[r²SCAN0] hexagonal YAuGe (P63mc, no. 186): Debye temperature = 302 K; vs lab value: Debye temperature = 289 K (calorimetric, T^3 term of the low-temperature specific heat)
[HSE06] B20 PdGa: Debye temperature = 327 K
[B3LYP] cubic GaSb: Debye temperature = 265 K; vs lab value: Debye temperature = 266 K
[r²SCAN0] cubic Ni2NbSn (Fm-3m, no. 225): Debye temperature = 367 K; vs lab value: Debye temperature = 208 K (Heusler)
[PBE0] C15 ZrZn2 (Fd-3m): Debye temperature = 411 K; vs lab value: Debye temperature = 327 K (cubic Laves, MgCu2 type, calorimetric, low-temperature heat capacity)
[HSE06+D3] rhombohedral PtTe (R-3m, no. 166): Debye temperature = 205 K
[B3LYP] chalcopyrite CdSnAs2 (I-42d, no. 122): Debye temperature = 229 K; vs lab value: Debye temperature = 234.4 K (T -> 0 K)
[r²SCANh] Nd3Ni13B2 (P6/mmm) (remark: perhaps far from converged in the k-mesh): Debye temperature = 408 K; vs lab value: Debye temperature = 285.9 K (from data over 0.3-300 K)
[HSE06] skutterudite CoSb3: Debye temperature = 348 K; vs lab value: Debye temperature = 307 K (skutterudite, 298 K, from elastic constants, 99.5% dense)
[r²SCAN0] rock salt VN (Fm-3m, no. 225): Debye temperature = 941 K; vs lab value: Debye temperature = 527 K (NaCl type, 298 K, diffraction, X-ray Debye-Waller factors)
[r²SCAN0] cubic EuOs4Sb12 (Im-3, no. 204): Debye temperature = 311 K; vs lab value: Debye temperature = 304 K (filled skutterudite, single crystal, calorimetric, fitted together with an Einstein mode)
[HSEsol] fcc Cu: Debye temperature = 360 K; vs lab value: Debye temperature = 315 K (fcc, 298 K)
[B3LYP] Y3Al5O12 garnet: Debye temperature = 741 K; vs lab value: Debye temperature = 754 K (cubic, single crystal)
[PBE0] YNi2B2C (I4/mmm): Debye temperature = 534 K; vs lab value: Debye temperature = 501 K (single crystal, 77 K, from elastic constants, from ultrasonic single-crystal elastic constants)
[r²SCAN0] zinc blende ZnS: Debye temperature = 366 K; vs lab value: Debye temperature = 315 K (cubic, 300 K)
[HSE06] V4O7 (P-1): Debye temperature = 706 K; vs lab value: Debye temperature = 729 K